Simulation summary

Mg3PtGa3Ge2 in P-62m / SCAN+rVV10 / mean atomic volume: 17.2 Å^3/atom
HfZr3Sb2P2 in P3m1, -1.5% biaxial strain in the (10-10) plane / r²SCAN / mean atomic volume: 20.8 Å^3/atom
C2N4O4S3 in C2/c, -1% biaxial strain in the (001) plane / r2SCAN+rVV10 / mean atomic volume: 14.4 Å^3/atom; vs experiment: unstrained C2N4O4S3 (C2/c): volume 15.61 Å³/atom (293 K, diffraction)
Mg3Cd2HgTe6 in Cm / r²SCAN / mean atomic volume: 34.6 Å^3/atom
NaCl-type LaSb / HSE06 / mean atomic volume: 34.9 Å^3/atom; vs experiment: volume 34.17 Å³/atom (diffraction)
Sr3Ca3As4N2 in P-62m / r²SCAN / mean atomic volume: 24.7 Å^3/atom
GaIn4AsSb4 in R3m, +1.5% uniaxial strain along [0001] / PET-OMAD-S (machine-learned potential) / mean atomic volume: 32.5 Å^3/atom
Pt3Se4 in R-3m, at 1 GPa / PET-OMat-S (machine-learned potential) / mean atomic volume: 20.6 Å^3/atom